With GGA-PBEsol, we obtain for AgTeF$_6$ [Fm$\bar{3}$m] a ΔH$_f$ of -1.78 eV per atom.
Calculations on Mo on the W site (Mo$_{\mathrm{W}}$) in tungstia [Pbcm] (1 in 8) with PBE0 yield a calculated widest band gap in the vicinity of the Fermi level of 3.395 eV and a calculated energy of the lowest unoccupied state relative to the highest occupied state of 3.395 eV. Experiment gives WO3 (P21/c) a band gap of 2.7 eV (n-type).
Calculations on La$_3$AlGa$_4$SnO$_{14}$ [P3] with MACE-MPA-0 (machine-learned potential) yield a ΔH$_f$ of -2.70 eV per atom.
Calculations on the (100) surface of Pd$_2$Al [Pnma] (8.1 Å film) with HISS+SOC yield an E$_{vac}$ − E$_F$ of 4.27 eV.
Calculations on a neutral Ga vacancy (site 1 of 3) in Y2RuPt3Ga4 [P-4m2] (30-atom cell) with HSE06 hybrid DFT yield a density of states within about 0.4 eV of the Fermi energy of 0.380 states/eV per atom.
With r2SCAN+rVV10, we obtain for NiC$_2$N$_2$S$_2$ [C2/m] an average volume per atom of 15.6 Å3/atom. When it is measured, the volume is 15.96 Å³/atom (2 K, diffraction).
With HSE06 hybrid DFT, we obtain for the (101) surface of Hf$_4$ZnGa [P4/mcc] (6.1 Å film) a density of states within about 0.2 eV of the Fermi energy of 0.682 states/eV per atom.
With HSE06 hybrid DFT, we obtain for BaVAsO$_6$ [P312] an average volume per atom of 13.6 Å3/atom.